DFT results

With GGA-PBEsol, we obtain for rhombohedral InB4NAs4 (R3m, rhombohedral) ((10-10)-plane biaxial strain: -2.4%) a computed direct band gap of 0.284 eV.
Calculations on tetragonal ordered Mg0.75Zn0.25Se (P4/mmm, tetragonal) with r²SCAN yield a computed direct band gap of 1.283 eV.
Calculations on 2H-WSe2 (P63/mmc) with optB88-vdW yield a computed direct band gap of 1.432 eV. Experimentally, it has a smallest direct gap of 1.69 eV (as the energy of the A exciton, extrapolated to 0 K, by reflectance contrast spectroscopy, on a flake 20 nm thick).
With r2SCAN0, we obtain for tetragonal Mg5ZnO6 (P4/mmm, tetragonal) (P = 3 GPa) a computed direct band gap of 6.942 eV.
With GW (G0W0 from LDA), we obtain for orthorhombic CsH2I (Pmmn, orthorhombic) ((001)-plane biaxial strain: +1.6%) a computed direct band gap of 6.583 eV.
Calculations on CaSnS2 (P4/nmm) (started as P21/m) with vdW-DF3-opt2 yield a computed direct band gap of 0.416 eV.
Calculations on LuInSe2 (R3m) with WC yield a computed direct band gap of 1.417 eV.
Calculations on tetragonal RbLi2SeCl (I4mm, tetragonal) (cell parameters taken from CsLi2SeCl) with RS-DDH yield a computed direct band gap of 4.911 eV.
Calculations on orthorhombic NaMg3ZnPAs2 (Pmm2, orthorhombic) with vdW-DF3-opt1 yield a computed direct band gap of 0.944 eV.
With HSE, we obtain for rhombohedral ordered Si0.75Ge0.25O2 (R-3, rhombohedral) a computed direct band gap of 4.919 eV.
With HSE, we obtain for monoclinic AgPb2Br5 (C2/c, monoclinic) (P = 0.5 GPa) a computed direct band gap of 3.058 eV.
With r2SCAN+D3(BJ), we obtain for monoclinic As2Se3 (P21/c) a computed direct band gap of 1.832 eV. Experimentally, As2Se3 (phase not stated) has a smallest direct gap of 2.0 eV (single crystal, 300 K, optical absorption).
Calculations on tetragonal ordered In0.25Al0.75Sb (I-42m, tetragonal) ((100)-plane biaxial strain: +2%) with HSE yield a computed direct band gap of 1.394 eV.
With DD-RSH-CAM+SOC, we obtain for tetragonal AgGaSnO4 (I-4, tetragonal) a computed direct band gap of 4.108 eV.
With r2SCAN+D3(BJ), we obtain for triclinic Tl3Ga3SeS2Te3 (P1, triclinic) (P = 3 GPa) a computed direct band gap of 0.914 eV.
Calculations on monoclinic KInS (P2_1/m, monoclinic) ((001)-plane biaxial strain: +1%) with OFR2 yield a computed direct band gap of 1.344 eV.
Calculations on GaGeO3 (P-31m) with DD-RSH-CAM yield a computed direct band gap of 5.218 eV.
With HSE, we obtain for FrScSe2 (P63/mmc) a computed direct band gap of 2.638 eV, a Hill-averaged shear modulus GH of 24.66 GPa, a polycrystalline Young's modulus (Hill) of 61.64 GPa, an elastic modulus C11 of 72.20 GPa, an elastic modulus C12 of 24.96 GPa and an elastic modulus C13 of 21.97 GPa.
Calculations on tetragonal ScZrTaO6 (P4_2nm, tetragonal) ((001)-plane biaxial strain: +2.4%) with B1WC yield a computed direct band gap of 4.769 eV.
With HSE, we obtain for trigonal B3GaP4 (P3m1, trigonal) (remark: doubtful) a computed direct band gap of 1.496 eV.
With GGA-PBEsol, we obtain for monoclinic Ag2HgGeSSe3 (Cm, monoclinic) ((001)-plane biaxial strain: +1%) (remark: doubtful: the gap is so narrow that the bands may be crossed or inverted) a computed direct band gap of 0.035 eV.
With HSE, we obtain for tetragonal ordered Ga0.5Al0.5N (P4/mmm, tetragonal) (P = 12 GPa) a computed direct band gap of 4.163 eV.
With QSGW, we obtain for zinc-blende ZnS (F-43m, cubic) a computed direct band gap of 4.153 eV. Measurements on it find a band gap of 3.54 eV (zincblende, 300 K, direct).
With revPBE0, we obtain for orthorhombic CuSi2P3 (Imm2, orthorhombic) ((100) plane strained biaxially by -3%, remaining dimensions unchanged) a computed direct band gap of 0.802 eV.